Simulation summary

rhombohedral BaBi2HfO6 in R3 was studied in HSE06, where its photon energy at which the absorption coefficient reaches 10 μm⁻¹ equals 4.255 eV, its reflectance at 589 nm equals 14.22 %, its refractive index n (λ = 589 nm) equals 2.211, its extinction coefficient at 589 nm equals 0.000, its refractive index n (λ = 193 nm) equals 2.631 and its extinction coefficient at 193 nm equals 1.132.
Measurements on CaO (Fm-3m) find a refractive index of 1.837 (lime, cubic, at 589 nm). Within TASK, CaO is found to have a photon energy at which the absorption coefficient reaches 10 μm⁻¹ of 5.841 eV, a reflectance at 589 nm of 7.619 %, a refractive index n (λ = 589 nm) of 1.762, an extinction coefficient at 589 nm of 0.000, a refractive index n (λ = 193 nm) of 2.095 and an extinction coefficient at 193 nm of 0.274.
Within PBEsol, high-pressure clinoenstatite (MgSiO3) in C2/c (+2% biaxial strain in the (100) plane) (remark: doubtful) is found to have a photon energy at which the absorption coefficient reaches 10 μm⁻¹ of 6.213 eV.
double perovskite Sr2AlTaO6 in Fm-3m (under biaxial strain of +0.5% in the (110) plane) was studied in HSE06, where its photon energy at which the absorption coefficient reaches 10 μm⁻¹ equals 5.487 eV, its reflectance at 589 nm equals 11.62 %, its refractive index n (λ = 589 nm) equals 2.034, its extinction coefficient at 589 nm equals 0.000, its refractive index n (λ = 193 nm) equals 2.258 and its extinction coefficient at 193 nm equals 1.650.
Within HSE06, cubic CsBaP in F-43m is found to have a photon energy at which the absorption coefficient reaches 10 μm⁻¹ of 2.362 eV, a reflectance at 589 nm of 25.03 %, a refractive index n (λ = 589 nm) of 2.976 and an extinction coefficient at 589 nm of 0.267.
Within r2SCAN, trigonal InPbGaF6 in P312 (constrained to the InCdGaF6 lattice) is found to have a photon energy at which the absorption coefficient reaches 10 μm⁻¹ of 3.476 eV, a reflectance at 589 nm of 8.992 %, a refractive index n (λ = 589 nm) of 1.857, an extinction coefficient at 589 nm of 0.000, a refractive index n (λ = 193 nm) of 1.329 and an extinction coefficient at 193 nm of 0.619.
Within r2SCAN+rVV10, orthorhombic CdGeMg2O4 in Pmm2 (constrained to the CdSnMg2O4 lattice) is found to have a photon energy at which the absorption coefficient reaches 10 μm⁻¹ of 1.899 eV, a reflectance at 589 nm of 20.10 %, a refractive index n (λ = 589 nm) of 2.482, an extinction coefficient at 589 nm of 0.548, a refractive index n (λ = 193 nm) of 1.927 and an extinction coefficient at 193 nm of 0.997.
Within rev-vdW-DF2, monoclinic SeOCl2 in P21/m (1.5 GPa) is found to have a photon energy at which the absorption coefficient reaches 10 μm⁻¹ of 2.931 eV, a reflectance at 589 nm of 21.48 %, a refractive index n (λ = 589 nm) of 2.728, an extinction coefficient at 589 nm of 0.000, a refractive index n (λ = 193 nm) of 1.563 and an extinction coefficient at 193 nm of 0.459.
rhombohedral Ca2AlBiO6 in R3 was studied in HSE06, where its photon energy at which the absorption coefficient reaches 10 μm⁻¹ equals 3.484 eV, its reflectance at 589 nm equals 14.55 %, its refractive index n (λ = 589 nm) equals 2.233, its extinction coefficient at 589 nm equals 0.000, its refractive index n (λ = 193 nm) equals 2.054 and its extinction coefficient at 193 nm equals 0.183.
rhombohedral CuNbO3 in R-3 was studied in PBEsol, where its photon energy at which the absorption coefficient reaches 10 μm⁻¹ equals 1.328 eV, its reflectance at 589 nm equals 45.64 %, its refractive index n (λ = 589 nm) equals 3.339, its extinction coefficient at 589 nm equals 2.397, its refractive index n (λ = 193 nm) equals 1.983 and its extinction coefficient at 193 nm equals 1.145.
orthorhombic NiTa2O6 in Cmmm was studied in HSE06 (remark: not the ground state), where its photon energy at which the absorption coefficient reaches 10 μm⁻¹ equals 4.454 eV, its reflectance at 589 nm equals 14.71 %, its refractive index n (λ = 589 nm) equals 2.244, its extinction coefficient at 589 nm equals 0.000, its refractive index n (λ = 193 nm) equals 2.698 and its extinction coefficient at 193 nm equals 1.265.
Within r2SCAN, orthorhombic YLuTa2N4O2 in Fmm2 is found to have a photon energy at which the absorption coefficient reaches 10 μm⁻¹ of 2.014 eV, a reflectance at 589 nm of 31.77 %, a refractive index n (λ = 589 nm) of 3.489, an extinction coefficient at 589 nm of 0.550, a refractive index n (λ = 193 nm) of 2.116 and an extinction coefficient at 193 nm of 1.483.
In the lab, CO (P213) shows a refractive index of 1.3 (film, at 632.8 nm, 20 K, laser interferometry). α-CO (uniaxial [001] strain of -1.2%) was studied in rev-vdW-DF2, where its photon energy at which the absorption coefficient reaches 10 μm⁻¹ equals 5.790 eV, its reflectance at 589 nm equals 3.349 %, its refractive index n (λ = 589 nm) equals 1.448, its extinction coefficient at 589 nm equals 0.000, its refractive index n (λ = 193 nm) equals 1.596 and its extinction coefficient at 193 nm equals 0.325.
Within PBEsol, Cu2AlBS4 in Fmm2 is found to have a photon energy at which the absorption coefficient reaches 10 μm⁻¹ of 2.820 eV, a reflectance at 589 nm of 27.04 %, a refractive index n (λ = 589 nm) of 3.160, an extinction coefficient at 589 nm of 0.135, a refractive index n (λ = 193 nm) of 2.492 and an extinction coefficient at 193 nm of 1.936.
rhombohedral RaPtCl6 in R-3m ((0001) biaxial strain, ε∥ = +1.5%, ε⊥ = 0) was studied in LAK, where its photon energy at which the absorption coefficient reaches 10 μm⁻¹ equals 2.949 eV, its reflectance at 589 nm equals 14.60 %, its refractive index n (λ = 589 nm) equals 2.236, its extinction coefficient at 589 nm equals 0.001, its refractive index n (λ = 193 nm) equals 1.273 and its extinction coefficient at 193 nm equals 0.502.
Within r2SCAN, monoclinic Ca2RhZnO6 in C2/m (10 GPa) is found to have a photon energy at which the absorption coefficient reaches 10 μm⁻¹ of 0.703 eV, a reflectance at 589 nm of 22.71 %, a refractive index n (λ = 589 nm) of 1.775, an extinction coefficient at 589 nm of 1.219, a refractive index n (λ = 193 nm) of 1.398 and an extinction coefficient at 193 nm of 0.741.